crystal & space group & case & functional & result & experiment \\
\hline
Sr$_{2}$Ga$_{3}$Al$_{5}$ & C222 & Ni$_{\mathrm{Al}}$ center (site 2 of 4), substitution level 1/15 & HSEsol & D(E) averaged from about 0.4 eV below to about 0.4 eV above E$_{F}$ 0.196 states/eV per atom & - \\
CsRbCd$_{2}$Sb$_{2}$ & P$\bar{3}$m1 & Ge$_{\mathrm{Sb}}$ center, substitution level 1/8 & PET-OMat-S (machine-learned potential) & substitution energy E$_{sub}$ 1.28 eV & - \\
BaS2 & C2/c & - & HSE06@PBE & theoretical bandgap 2.56 eV & BaS2 (C2/c): band gap 2.72 eV (nanostructure, diffuse reflectance) \\
L10 titanium aluminide & - & Ag$_{\mathrm{Al}}$ center, substitution level 1/16 & r2SCAN & unit cell dimension a 2.807 Å; unit cell dimension c 4.083 Å; ⟨d$_{NN}$⟩ (dopant site, 12-fold coordination) 2.861 Å; atomic volume change ΔΩ/Ω$_{0}$ 0.225 % & - \\